Simulation summary

Within r2SCAN, V2OsC (P63/mmc) is found to have a density of 11.12 g cm⁻³, an E_hull (compound itself excluded from the hull) of 20 meV/atom, a cohesive energy of 6.74 eV atom⁻¹ and a DOS at EF of 0.55 per eV per atom.

Within r2SCAN, GdRh2Zn (Fm-3m) is found to have a density of 10.67 g cm⁻³, a cohesive energy of 4.69 eV atom⁻¹ and a DOS at EF of 0.48 per eV per atom.

Within PBE, Ti3SnV2S4 (P-6m2) is found to have a maximum magnetic moment on an individual atom of 1.25 Bohr magnetons, a Js of 0.00 T, an absolute value of the spin polarization at EF of 0.0 % and an energy by which FM order is favored over the best competing order of -27 meV per magnetic atom.

TaMnB3 (Cmcm) (double counting: fixed, kelvin: 600) was studied in PBEsol+DMFT at 600 K with a fixed double counting, paramagnetic, where its DMFT spectral gap in the paramagnetic state equals 0.0 eV, its long-time μ_loc (DMFT) equals 1.6 Bohr magnetons and its instantaneous local moment from dynamical mean-field theory equals 2.40 Bohr magnetons.

Within r2SCAN, Ni3Ge(BO3)2(CO3)2 (R-3) is found to have a formation enthalpy of -1.7 eV atom⁻¹.

EuAsO4 (Cmcm) was studied in the free ion's multiplets, where its effective magnetic moment of the free f ion at room temperature equals 3.1 Bohr magnetons.

Li2TcO3 (C2/m) was studied in PBE, where its volume equals 9 Å3/atom.

Within PBE, full-Heusler Fe2MnGe is found to have a net spin moment of 0.0 μB per atom. In the lab, Fe2MnGe (hexagonal DO19, P63/mmc) shows a saturation moment per atom of 1.255 μB (5 K, vibrating sample magnetometry).

Within PBEsol, Cs2AgI7 (I4/mmm) is found to have a volume of 44 Å3/atom.

Within r²SCAN+rVV10, Na3LaI6 (C2) is found to have a net spin moment of 0.0 μB per atom.

S3O4F6 (Cm) was studied in r²SCAN+D4, where its theoretical energy gap equals 4.0 eV.

Within r²SCAN+rVV10, Li2SiTeO6 (C2) is found to have a volume of 10 Å3/atom.